DFT (LDA) gives As$_2$GaIn$_5$P$_4$ (C2, no. 5) a theoretical minimum direct band gap of 0.316 eV.
hybrid DFT (HSE06) predicts that the scandium copper silver selenide Sc$_2$CuAgSe$_4$ (Cm, no. 8) has a theoretical minimum direct band gap of 1.873 eV.
r2SCAN+rVV10 predicts that the indium zirconium fluoride In$_2$ZrF$_6$ (P$\bar{3}$m1, no. 164) has a theoretical minimum direct band gap of 3.891 eV.
HISS predicts that Hf2S3Se (C2/m) has a theoretical minimum direct band gap of 1.972 eV.
GW (G0W0@r2SCAN) predicts that Ba$_2$CaO$_6$Se (Fm$\bar{3}$m, no. 225) has a theoretical minimum direct band gap of 5.068 eV.
hybrid DFT (HSE06) predicts that HfZr2SnC4 (P3m1) has a theoretical minimum direct band gap of 1.705 eV.
HLE17 predicts that AsB$_5$N$_3$P (Imm2, no. 44) has a theoretical minimum direct band gap of 1.384 eV.
DFT (r2SCAN) gives GeSi$_4$ (I$\bar{4}$m2, no. 119) (pressure: 1.5 GPa) a theoretical minimum direct band gap of 0.672 eV.
hybrid DFT (HSE06) gives B$_4$P$_3$Sb (P3m1, no. 156) a theoretical minimum direct band gap of 1.962 eV.
B1WC gives the barium bismuth oxide BaBi$_2$O$_4$ (C2/m, no. 12) (pressure: 6 GPa) a theoretical minimum direct band gap of 3.554 eV.
GW (G0W0@r2SCAN) predicts that HgMg$_3$S$_2$Se$_2$ (Pmm2, no. 25) has a theoretical minimum direct band gap of 2.682 eV.
hybrid DFT (HSE06) gives Br$_3$Cd$_2$Cl$_3$ (C2, no. 5) a theoretical minimum direct band gap of 4.027 eV.
hybrid DFT (HSE06) gives the lanthanum yttrium tantalum oxide LaYTa$_2$O$_8$ (P2, no. 3) ((001)-plane biaxial strain: -1.2%) a theoretical minimum direct band gap of 5.870 eV.
GFN1-xTB (tight binding) gives AlB$_3$N$_4$ (P$\bar{4}$3m, no. 215) (uniaxial strain ∥ [111]: +1.5%) a theoretical minimum direct band gap of 5.071 eV.
hybrid DFT (HSE06) predicts that chalcopyrite copper aluminium disulphide (I$\bar{4}$2d, no. 122) has a theoretical minimum direct band gap of 3.146 eV. When it is measured, the band gap is 3.46 eV.
hybrid DFT (HSE06) predicts that MgSbO2F (P21/m) (-1% uniaxial strain along [001]) has a theoretical minimum direct band gap of 4.901 eV.
PBEsol+SOC gives Ge5Si (P3m1) (+1.6% uniaxial strain along [0001], other dimensions held) (remark: doubtful: the gap is so narrow that the bands may be crossed or inverted) a theoretical minimum direct band gap of 0.114 eV.
RS-DDH predicts that the magnesium thallium bismuth chloride MgTlBiCl$_6$ (P312, no. 149) has a theoretical minimum direct band gap of 5.700 eV.
revTPSS gives TlAsF6 (R-3) (+1.5% biaxial strain in the (11-20) plane) a theoretical minimum direct band gap of 5.225 eV.
r2SCAN0 predicts that the thallium tin bromide TlSnBr$_3$ (R$\bar{3}$, no. 148) has a theoretical minimum direct band gap of 4.004 eV.
hybrid DFT (HSE06) gives Ge$_5$Se$_5$SnTe (P3m1, no. 156) (pressure: 1.5 GPa) a theoretical minimum direct band gap of 0.581 eV.
hybrid DFT (HSE06) predicts that LaCuS2 (P3m1) (at 2 GPa) has a theoretical minimum direct band gap of 2.847 eV.
r2SCAN+rVV10 predicts that AlB$_2$N$_3$ (Cm, no. 8) (uniaxial strain ∥ [100]: -1%) has a theoretical minimum direct band gap of 3.882 eV.
hybrid DFT (HSE06) predicts that the rubidium selenide RbSe (P$\bar{6}$m2, no. 187) has a theoretical minimum direct band gap of 2.216 eV.